Computed values

optB86b-vdW predicts that PmHCl₂ (space group R3m) has a volume of 21 Å³ per atom. Experiment gives Bi2WO6 (C2/m) a volume of 14.40 Å³/atom (diffraction). DFT-r2SCAN predicts that bismuth tungstate (space group C2/m) has a volume of 14 Å³ per atom. Experiment gives BaZnO2 (P3121) a volume of 17.00 Å³/atom (diffraction). DFT-r2SCAN gives barium zincate (space group P3₁21) a volume of 17 Å³ per atom. r2SCAN+rVV10 gives CuTh4Se3 (space group I4/mmm) a volume of 26 Å³ per atom. DFT-r2SCAN predicts that Sc₆SeS₃ (space group P2₁/m) has a volume of 20 Å³ per atom. r2SCAN+rVV10 predicts that Ca₂ZrO₄ (space group Pbam) has a volume of 13 Å³ per atom. Experiment gives Li3Sb (P63/mmc) a volume of 19.88 Å³/atom (diffraction). DFT-r2SCAN gives hexagonal Li3Sb (space group P63/mmc) a volume of 20 Å³ per atom. r2SCAN+rVV10 predicts that GaAl4Sb5 (space group Imm2) has a volume of 29 Å³ per atom. DFT-r2SCAN predicts that ThOs₂Al₂B (space group P4/mmm) has a volume of 16 Å³ per atom. r2SCAN+U predicts that Mn5Fe4O12 (space group P-1) has a volume of 11 Å³ per atom. r2SCAN+rVV10 predicts that Cd₂ZnTe₃ (space group Imm2) has a volume of 32 Å³ per atom. DFT-r2SCAN gives Mg2ZnSe2S (space group Cmc21) a volume of 24 Å³ per atom. r2SCAN+rVV10 gives AuGeTe (space group P213) a volume of 23 Å³ per atom. Experimentally, Ga3O3(PO4) (R3m) has a volume of 11.06 Å³/atom (293 K, diffraction). r2SCAN+rVV10 predicts that Ga₃O₃(PO₄) (space group R3m) has a volume of 11 Å³ per atom. DFT-r2SCAN gives BaCrN2 (space group P4/nmm) a volume of 15 Å³ per atom. DFT-r2SCAN gives CaMgF₄ (space group C2/c) a volume of 12 Å³ per atom. DFT-r2SCAN predicts that SrMgCu₁₀ (space group Pmmm) has a volume of 15 Å³ per atom. DFT-r2SCAN gives La₃Pt₄ (space group R3̄) a volume of 23 Å³ per atom. DFT-HSE06 gives CuTaO3 (space group C2/m) a volume of 14 Å³ per atom. r2SCAN+rVV10 gives Ba₈Bi₄OF₂ (space group I4/mmm) a volume of 35 Å³ per atom. DFT-r2SCAN gives Ti₃Cu₄Al₂ (space group I4/mmm) a volume of 14 Å³ per atom. DFT-r2SCAN gives HoFeC₂ (space group Amm2) a volume of 12 Å³ per atom. DFT-r2SCAN gives AgIn₂SbTe₂ (space group I4̄m2) a volume of 34 Å³ per atom. DFT-r2SCAN predicts that Ag3Al (space group R3) has a volume of 17 Å³ per atom. r2SCAN+rVV10 predicts that CsCd₂Br₅ (space group P2₁/m) has a volume of 32 Å³ per atom. DFT-r2SCAN gives Ni₂CuB (space group Cmcm) a volume of 9 Å³ per atom. Experimentally, Nb3Pt (Pm-3n) has a volume of 17.13 Å³/atom (diffraction). DFT-r2SCAN predicts that A15 Nb3Pt (space group Pm-3n) has a volume of 17 Å³ per atom. r2SCAN+rVV10 gives phosphorus oxynitride (space group Cc) a volume of 12 Å³ per atom. DFT-r2SCAN gives Sc₂FeCo₅B₂ (space group P4/mbm) a volume of 11 Å³ per atom. r2SCAN+rVV10 predicts that strontium cerate (space group Pnma) has a volume of 16 Å³ per atom. DFT-PBEsol gives Zr3InN (space group Pm-3m) a volume of 18 Å³ per atom. DFT-HSE06 gives MgHg₄Te₅ (space group I4̄m2) a volume of 35 Å³ per atom.